ClInLa2S4 (space group Pbam, no. 55) by r2SCAN+rVV10 => mean atomic volume 22.4 A^3/atom
MgSe4Ti2 (space group Fd-3m, no. 227) by r²SCAN => largest atom-resolved magnetic moment 0.87 μB, abs(P(EF)) 100 %
NaPSn (space group P6_3mc, no. 186) by r²SCAN => crystallographic density Dx 3.74 g/cm^3, energy above the convex hull of competing phases -45 meV atom⁻¹, atomization energy per atom 2.97 eV per atom
K2Ti4F13 (space group I4mm) by r2SCAN+U => crystallographic density Dx 3.26 g/cm^3
AlO4P (space group C2/m, no. 12) by r2SCAN+rVV10 => formation energy from the elements -2.85 eV per atom [observed: AlO4P (P3221): formation enthalpy -1734 kJ/mol (298.15 K, HF solution calorimetry of Juza et al.)]
ThRhGe (space group I41md) by GGA-PBEsol => formation energy from the elements -0.91 eV per atom
Al4Si4C7 (space group P-3m1) by GGA-PBE => mean atomic volume 11.1 A^3/atom
CoO3Sr (space group P4/mmm, no. 123) by r2SCAN+U => formation energy from the elements -1.86 eV per atom